Simulation summary

MgInGaO4 (R3m), -3% biaxial strain in the (0001) plane by r2SCAN -> out-of-plane strain ε_⊥ for the (0001) orientation 2.880 %
Cl2 Ge2 La2 O1 S3 (Pm, No. 6) by PBEsol -> average Ge-site bond length (first coordination sphere) 2.519 Å
AgCuMgSnTe4 (I-4), +2% uniaxial strain along [001], other dimensions held by evGW0@r2SCAN -> theoretical band-gap energy 0.6 eV
magnesium ditantalate (MgTa2O6) (C2/m, No. 12) by SevenNet-l3i5 (machine-learned potential) -> volume per atom 13 A^3/atom; vs experimental value: MgTa2O6 (P42/mnm): volume 11.38 Å³/atom (diffraction)
Mg2 Mo1 O8 Sc2 W1 (C2/m, No. 12), uniaxially strained by -1.5% along [010] by HSE06 (remark: not the ground state) -> longest center-to-vertex distance in the O coordination polyhedron 2.136 Å, mean transverse normal strain 0.495 %
Co1 Nb2 (I4/mcm, No. 140), -3% isotropic strain within the (110) plane by r2SCAN -> out-of-plane strain ε_⊥ for the (110) orientation 3.793 %
Mo1 S2 Se2 Sn1 (P-6m2, No. 187) by rVV10 (remark: doubtful: it relaxed to a cell whose proportions differ from the given one's by over 8%) -> c33 51.82 GPa, c44 2.11 GPa, Poisson's ratio (Voigt–Reuss–Hill average) 0.386
Ga2STe2 (Imm2) by HSE06 -> volume per atom 29 A^3/atom
Mg1 Pt2 Sc3 (P4/mmm, No. 123) by PBEsol (remark: without LO-TO splitting) -> highest Γ-point phonon frequency 302 cm^-1
WPt3 (Pmmm) by r2SCAN -> volume per atom 15 A^3/atom
ScCu2GaO4 (P-3m1), at 12 GPa by r2SCAN -> cell parameter a 3.005 Å, lattice constant c 11.36 Å, density ρ 5.718 g/cm^3, ⟨d_NN⟩ 1.861 Å, smallest first-neighbour distance of oxygen 1.803 Å, longest center-to-vertex distance in the O coordination polyhedron 1.987 Å
Ca2 Pd3 (Immm, No. 71) by PBEsol -> resistivity ρ at 300 K 10 μΩ-cm
Ag1 V1 Zr1 (P4/nmm, No. 129) by PET-OMat-S (machine-learned potential) -> c44 26.99 GPa, Poisson's ratio (Voigt–Reuss–Hill average) 0.380, longitudinal sound velocity v_l (polycrystalline) 4.197 km/s, S-wave velocity of the polycrystalline material 1.848 km/s, Debye temperature Θ_D from the average sound velocity 236.6 K
ZrPt2Se4Te2 (P3m1) by r2SCAN+D3(BJ) -> softest optical mode frequency at q = 0 (negative if unstable) 24.72 cm^-1
Cu1 Pd2 Sn4 (R-3m, No. 166), at 2 GPa by PBEsol -> softest optical mode frequency at q = 0 (negative if unstable) 55.67 cm^-1
Mo1 Pt3 (Pmmn, No. 59), +0.8% isotropic strain within the (100) plane by MEAM (force field) -> softest optical mode frequency at q = 0 (negative if unstable) 63.05 cm^-1